Simulation summary

cubic BaHfO₆SrZr [F4̄3m, #216] by DFT (PBE) (remark: doubtful: it includes the strain energy of another functional's geometry) → ΔEf -3.27 eV atom⁻¹
orthorhombic MgO₃Zn₂ [Cmc2₁, #36] by RPBE → hole effective mass mh* harmonically averaged over directions 0.823 m₀
tetragonal IMgS₂Sc [I4̄m2, #119], (001)-plane biaxial strain: +0.75% by PET-MAD-S 1.6 (machine-learned potential) → mean atomic volume 27.0 Å³/atom
tetragonal Al₂Ir [P4/mmm, #123] by DFT (PBEsol) → electronic density of states near the Fermi level (within about 0.4 eV) 0.331 states/eV per atom
SrSi2 [P-3m1] by WC (remark: without LO-TO splitting) → highest-frequency Γ mode without LO–TO splitting 414 cm^-1
cubic O₃ScTi [Pm3̄m, #221], at 4 GPa by PET-OMat-S (machine-learned potential) → mean atomic volume 11.2 Å³/atom
monoclinic ordered Si₀.₅Ge₀.₅ [Cm, #8], +3% strain applied along the [100] axis by Tersoff (force field) → strain-induced change in total energy 8.295 meV/atom, uniaxial stress (+ tensile, − compressive) 4.188 GPa
monoclinic ordered NiGe₀.₁₂₅Si₀.₈₇₅ [Pm, #6], +3% strain applied along the [100] axis by DFT (PBE) → a-axis lattice constant 5.393 angstrom, lattice parameter b 3.221 angstrom, lattice parameter c 11.47 angstrom, mass density 6.157 g/cc, mean nearest-neighbor separation 2.308 angstrom, shortest Si nearest-neighbour distance 2.293 angstrom
monoclinic Cd₃HgS₆Zn₂ [Cm, #8], +2.4% [100] uniaxial strain, lateral dimensions fixed by PET-OMat-S (machine-learned potential) → strain-induced change in total energy 3.904 meV/atom, uniaxial stress (+ tensile, − compressive) 2.118 GPa
HfWN2 [P-6m2], +1% biaxial strain in the (10-10) plane by r2SCAN meta-GGA → electronic density of states near the Fermi level (within about 0.2 eV) 0.097 states/eV per atom, strain-induced change in total energy 4.461 meV/atom, mean biaxial stress (tension positive) 6.494 GPa
tetragonal Al₃Co [P4/mmm, #123], (001)-plane biaxial strain: +0.8% by r2SCAN meta-GGA → mean atomic volume 13.9 Å³/atom
B2 MgAg [Pm-3m], +1.5% biaxial strain in the (001) plane by EAM (force field) → mean atomic volume 19.7 Å³/atom; vs lab value: unstrained MgAg (Pm-3m): volume 18.16 Å³/atom (diffraction)
Cd2SeTe [R3m] by HSEsol → calculated minimum vertical band gap 0.862 eV
trigonal Al₂Ga₄N₃P₃ [P3m1, #156], (0001)-plane biaxial strain: +1% by DFT (PBEsol) → strain along the (0001) plane normal -0.539 %
tetragonal ordered Ti₀.₅Zr₀.₅O₂ [P4̄m2, #115] by DFT-LDA (remark: doubtful: it includes the strain energy of another functional's geometry) → ΔEf -3.59 eV atom⁻¹; vs lab value: ZrTiO4 (Pbcn): formation enthalpy -2024.1 kJ/mol (298 K)
orthorhombic Co₂Fe₂NiPt [Amm2, #38], (010)-plane biaxial strain: +2.4% by DFT (PBEsol) → electronic density of states near the Fermi level (within about 0.2 eV) 0.933 states/eV per atom, spin polarisation near the Fermi level -56.52 %, max. atomic spin moment ms 2.751 Bohr magnetons, mean biaxial stress (tension positive) 5.579 GPa
tetragonal Cl₁₂Cs₄LiNaSb₂ [I4/mmm, #139] by DFT (PBEsol) → mean atomic volume 29.9 Å³/atom
Ge7C [P3m1] by PET-OMat-S (machine-learned potential) (remark: without LO-TO splitting) → highest-frequency Γ mode without LO–TO splitting 575 cm^-1
trigonal Co₅Ge₃Ni₃Si [P3m1, #156] by DFT (PBEsol) → a-axis lattice constant 3.928 angstrom, lattice parameter c 9.919 angstrom, mass density 8.979 g/cc, mean nearest-neighbor separation 2.330 angstrom
tetragonal AsCd₂H [P4/mmm, #123] by DFT (PBE) → ΔEf 0.17 eV atom⁻¹
monoclinic GeNiPdSi [Pm, #6] by DFT (PBEsol) → mass density 7.981 g/cc, mean nearest-neighbor separation 2.354 angstrom, a-axis lattice constant 5.430 angstrom, lattice parameter b 3.423 angstrom, lattice parameter c 5.950 angstrom, conventional unit cell angle β 90.03 degrees
zincblende CdTe [F4̄3m, #216], at 2 GPa by DFT (PBEsol) (remark: doubtful) → static k value 11.5; vs lab value: CdTe (zincblende, F-43m) at ambient pressure: static permittivity 10.2 (300 K)
orthorhombic N₈Si₃Zr₃ [Imm2, #44] by DFT (PBE) → mean atomic volume 11.9 Å³/atom
trigonal CaCd₂P₂ [P3̄m1, #164], (0001)-plane biaxial strain: -1% by DFT (PBEsol) → hole effective mass mh* harmonically averaged over directions 0.180 m₀, strain-induced change in total energy 2.315 meV/atom, mean biaxial stress (tension positive) -1.540 GPa